{"formula": "MoReS2Se2", "sg": "P-6m2", "case": "+1.5% biaxial strain in the (0001) plane", "xc": "rev-vdW-DF2", "mean atomic volume [Å3/atom]": 19.0}
{"formula": "ordered In₀.₈Al₀.₂P", "sg": "R3m, rhombohedral", "xc": "SevenNet-0+D3(BJ) (machine-learned potential)", "G_VRH [GPa]": 27.48, "Young's modulus (Voigt–Reuss–Hill average) [GPa]": 72.58, "elastic constant C11 [GPa]": 106.4, "elastic constant C12 [GPa]": 49.71, "elastic constant C13 [GPa]": 45.18, "elastic constant C33 [GPa]": 113.7}
{"formula": "InGaN2", "sg": "P3m1", "xc": "MACE-MPA-0 (machine-learned potential)", "mean atomic volume [Å3/atom]": 13.9}
{"formula": "Ge3Sn", "sg": "P-4m2", "case": "+2% biaxial strain in the (100) plane, other dimensions held", "xc": "DFT-PBE", "⟨d_NN⟩ [Å]": 2.596, "shortest center-to-vertex distance in the Ge coordination polyhedron [Å]": 2.560, "longest Ge bond length in the first coordination shell [Å]": 2.696}
{"formula": "V2AlC MAX phase", "sg": "P63/mmc", "case": "+3% uniaxial strain along [0001], other dimensions held", "xc": "DFT-r2SCAN", "⟨d_NN⟩ [Å]": 2.212, "shortest center-to-vertex distance in the V coordination polyhedron [Å]": 2.019, "longest V bond length in the first coordination shell [Å]": 2.019}
{"formula": "GeHf₂N₄", "sg": "P2₁/m, monoclinic", "xc": "RPBE", "remark": "doubtful", "reciprocal of the direction-averaged inverse hole effective mass [m0]": 1.384}
{"formula": "ZrSiC2", "sg": "P63mc", "xc": "DFT-PBE", "frequency of the lowest Γ-point optical mode (negative values denote imaginary frequencies) [1/cm]": 15.27}
{"formula": "InAg", "sg": "P4/mmm, tetragonal", "case": "+3.6% biaxial strain parallel to (001), zero out-of-plane strain", "xc": "PW91", "near-Fermi-level density of states (DOS, window half-width ≈ 0.2 eV) [states/eV per atom]": 0.359, "avg. Fermi velocity v_F [10⁵ m/s]": 11.60}
{"formula": "RuCu9Al2", "sg": "P-3m1", "xc": "r2SCAN+rVV10", "remark": "doubtful: it includes the strain energy of another functional's geometry", "enthalpy of formation [eV atom⁻¹]": -0.01}
{"formula": "PdRu", "sg": "P4/mmm, tetragonal", "xc": "DFT-PBE", "mean atomic volume [Å3/atom]": 14.6}
{"formula": "PdFeOSe", "sg": "Pm, monoclinic", "xc": "DFT (LDA)", "mean atomic volume [Å3/atom]": 12.8}
{"formula": "tetragonal strontium magnesium molybdate", "experiment": "Sr2MgMoO6 (P-1): volume 12.27 Å³/atom (diffraction)", "xc": "PET-OMat-S (machine-learned potential)", "mean atomic volume [Å3/atom]": 12.7}
{"formula": "Zn3GeO4", "sg": "R3m", "xc": "DFT (LDA)", "mean atomic volume [Å3/atom]": 11.8}
{"formula": "ordered AlP₀.₂As₀.₈", "sg": "R3m, rhombohedral", "case": "-0.5% isotropic strain within the (0001) plane", "xc": "vdW-DF-cx", "mean atomic volume [Å3/atom]": 22.7}
{"formula": "MnPt₂Ni₉", "sg": "P4/mmm, tetragonal", "xc": "DFT-PBE", "D_calc [g/cc]": 11.27, "⟨d_NN⟩ [Å]": 2.546, "unit-cell edge length a [Å]": 3.627, "lattice constant c [Å]": 10.91, "mean bond length between the Mn site and its 12 nearest neighbours [Å]": 2.540}
{"formula": "W₃CsCl₉", "sg": "P3̄, trigonal", "case": "+1.6% isotropic strain within the (0001) plane", "xc": "DFT-r2SCAN", "strain energy E_s [meV atom⁻¹]": 0.454, "average of the two in-plane principal stresses (tension taken as positive) [GPa]": 0.304}
{"formula": "Nb₂LiKSe₄", "sg": "P3̄m1, trigonal", "xc": "DFT-PBE", "remark": "doubtful: it includes the strain energy of another functional's geometry", "enthalpy of formation [eV atom⁻¹]": -1.03}
{"formula": "BN (boron nitride)", "case": "two-dimensional crystal, strained +1.5% along both in-plane axes", "xc": "DFT-HSE06", "theoretical minimum direct energy gap [eV]": 6.010}
{"formula": "TaFeSe₄", "sg": "P6̄m2, hexagonal", "xc": "DFT (LDA)", "net magnetic moment μ [μB per atom]": 0.24}
{"formula": "Pb₅C₄Ge", "sg": "P3m1, trigonal", "xc": "CHGNet 0.3.0 (machine-learned potential)", "remark": "doubtful: it relaxed to a cell whose proportions differ from the given one's by over 8%", "mean atomic volume [Å3/atom]": 21.0}
{"formula": "WSe₂ (tungsten diselenide)", "case": "two-dimensional crystal", "xc": "rSCAN", "EA [eV]": 3.72}
{"formula": "Na2PtO6", "sg": "R-3", "xc": "DFT-PBE", "remark": "doubtful", "reciprocal of the direction-averaged inverse hole effective mass [m0]": 2.444}
{"formula": "Lu2CdS4", "sg": "Fd-3m", "experiment": "band gap 2.5 eV (powder, 300 K, optical)", "xc": "vdW-DF-C09", "theoretical minimum direct energy gap [eV]": 0.902}
{"formula": "ordered CoGe₀.₅Si₀.₅", "sg": "Pmn2₁, orthorhombic", "xc": "PET-OMat-S (machine-learned potential)", "enthalpy of formation [eV atom⁻¹]": -0.35}
{"formula": "SnAg₂Br₄Cl₂", "sg": "I4/mmm, tetragonal", "xc": "DFT-PBEsol", "enthalpy of formation [eV atom⁻¹]": -0.42}
{"formula": "NiPt", "sg": "Pm-3m", "case": "at 1.5 GPa", "xc": "SevenNet-0 (machine-learned potential)", "mean atomic volume [Å3/atom]": 13.2}
{"formula": "TiTlCsCl₆", "sg": "P3m1, trigonal", "xc": "DFT-PBE", "remark": "doubtful", "CBM effective mass [m0]": 3.02}
{"formula": "CrBiMoSb3", "sg": "Pm", "case": "+2.4% uniaxial strain along [100]", "xc": "DFT-PBE", "net magnetic moment μ [μB per atom]": 0.60}
{"formula": "W3MoS8", "case": "sheet, -2% uniaxial strain in its plane, at right angles to a shortest lattice vector", "xc": "DFT-PBE", "EA [eV]": 3.70}
{"formula": "CrGa₂O₅", "sg": "Cmcm, orthorhombic", "xc": "PBE+U", "net magnetic moment μ [μB per atom]": 0.25}
{"formula": "Al₄ScYN₆", "sg": "Cm, monoclinic", "case": "-0.75% isotropic strain within the (001) plane", "xc": "DFT-r2SCAN", "CBM effective mass [m0]": 0.46}
{"formula": "NiAs-type MoN", "sg": "P63/mmc", "case": "+1% biaxial strain in the (0001) plane", "xc": "DFT (LDA)", "near-Fermi-level density of states (DOS, window half-width ≈ 0.2 eV) [states/eV per atom]": 0.467, "avg. Fermi velocity v_F [10⁵ m/s]": 6.912}